Calculated properties

Ag2SbInTe4 (C2); HLE16 (remark: doubtful); orientationally averaged effective hole mass (harmonic average) 1.112 mₑ
GaNbO4 (Cmmm); TASK; orientationally averaged effective hole mass (harmonic average) 1.743 mₑ
tantalum pentoxide (P-1), on the lattice of V2O5; r2SCAN+D3(BJ) (remark: doubtful); orientationally averaged effective hole mass (harmonic average) 1.990 mₑ
orthorhombic mercuric oxide, -0.75% uniaxial strain along [100]; r2SCAN+D3(BJ) (remark: doubtful); orientationally averaged effective hole mass (harmonic average) 1.245 mₑ
Bi2CaO6 (P-31m); GGA-PBEsol (remark: doubtful); orientationally averaged effective hole mass (harmonic average) 3.524 mₑ
orthorhombic cesium lead bromide (Pnma); r²SCAN; orientationally averaged effective hole mass (harmonic average) 1.569 mₑ; vs experiment: hole mass = 0.26 m_e (angle-resolved photoelectron spectroscopy)
GaB2P2Sb (P3m1); WC; orientationally averaged effective hole mass (harmonic average) 0.234 mₑ
ZnMg3S4 (P-43m); r²SCAN; orientationally averaged effective hole mass (harmonic average) 0.638 mₑ
LuTaS4 (P2/c); rSCAN; orientationally averaged effective hole mass (harmonic average) 0.478 mₑ
Li3NaO4 (P1), P1 order; TASK (remark: doubtful); orientationally averaged effective hole mass (harmonic average) 3.493 mₑ
TlHCl2 (P2_1/m); r2SCAN+rVV10 (remark: doubtful: it relaxed to a cell whose proportions differ from the given one's by over 8%); orientationally averaged effective hole mass (harmonic average) 0.929 mₑ; Voigt–Reuss–Hill shear modulus 4.24 GPa; Hill-averaged Young's modulus 11.46 GPa; Hill-averaged Poisson ratio 0.351
Ag3KRb2Sb2 (R-3m), +2% biaxial strain in the (10-10) plane; mBJ (remark: doubtful); orientationally averaged effective hole mass (harmonic average) 0.940 mₑ
Sn2Au4Ba2SeS5Te2 (P1), on the lattice of Ba2Ag4Sn2SeS5Te2; vdW-DF; orientationally averaged effective hole mass (harmonic average) 0.905 mₑ
Ga3InO6 (Cm); TPSS (remark: doubtful); orientationally averaged effective hole mass (harmonic average) 1.536 mₑ
calcium ferrite-type CaAl2O4; GGA-PBEsol; orientationally averaged effective hole mass (harmonic average) 1.277 mₑ
Al2Ba2O5 (P4/mmm), at 5 GPa; vdW-DF2; orientationally averaged effective hole mass (harmonic average) 1.109 mₑ
C4H4O2 (P2_1), at 2 GPa; rVV10 (remark: doubtful: two programs disagree under rVV10); orientationally averaged effective hole mass (harmonic average) 2.938 mₑ
Sr4PbO5 (C2/m); PBEsol+D3 (remark: doubtful); orientationally averaged effective hole mass (harmonic average) 3.590 mₑ
LaZrNbO6 (P-31c); TM; orientationally averaged effective hole mass (harmonic average) 1.965 mₑ
C17H10N5O8S4 (P-1); PBEsol+D3(BJ) (remark: doubtful); orientationally averaged effective hole mass (harmonic average) 2.986 mₑ
K2Sn4SeS7 (P1), +1% biaxial strain in the (010) plane; r²SCAN; orientationally averaged effective hole mass (harmonic average) 2.671 mₑ; energy difference ΔE with respect to the unstrained lattice 0.619 meV/atom; average in-plane stress (tensile positive) 0.383 GPa
Zn2Cd5Se3Te4 (R3m); r²SCAN; orientationally averaged effective hole mass (harmonic average) 0.297 mₑ
4H-silicon carbide (P6_3mc), +3% shear strain between [1-100] and [11-20]; r²SCAN; orientationally averaged effective hole mass (harmonic average) 0.663 mₑ; energy difference ΔE with respect to the unstrained lattice 6.075 meV/atom; stress in shear 6.283 GPa; vs experiment: unstrained SiC (4H, P63mc): hole mass = 1 m_e (300 K)
Rb2KCs3Se6 (Imm2); GGA-PBEsol; orientationally averaged effective hole mass (harmonic average) 1.919 mₑ
SnWO4 (P2_13); r2SCAN+rVV10; orientationally averaged effective hole mass (harmonic average) 4.505 mₑ
NaSe (Cmce); GGA-PBEsol; orientationally averaged effective hole mass (harmonic average) 0.910 mₑ; Voigt–Reuss–Hill shear modulus 9.77 GPa; Hill-averaged Young's modulus 25.50 GPa; Hill-averaged Poisson ratio 0.304; isotropic aggregate VP 3.098 km/s
CdPb5SeTe5 (P3m1), -0.8% biaxial strain in the (0001) plane; GLLB-SC; orientationally averaged effective hole mass (harmonic average) 0.254 mₑ
VPO5 (P42/mbc); PBEsol+U; orientationally averaged effective hole mass (harmonic average) 4.265 mₑ
CrInCs2Br6 (Fm-3m); r²SCAN (remark: not the ground state); orientationally averaged effective hole mass (harmonic average) 0.174 mₑ; maximum local spin moment 3.038 μB
C12H16CdN2O8 (C2/m), at 1.5 GPa; HSE06+D3(BJ) (remark: doubtful); orientationally averaged effective hole mass (harmonic average) 4.064 mₑ
zinc-blende BP (F-43m); GFN1-xTB (tight binding); orientationally averaged effective hole mass (harmonic average) 0.236 mₑ
C5H5ClIP (P2_1/m); r2SCAN+D3(BJ) (remark: doubtful); orientationally averaged effective hole mass (harmonic average) 2.214 mₑ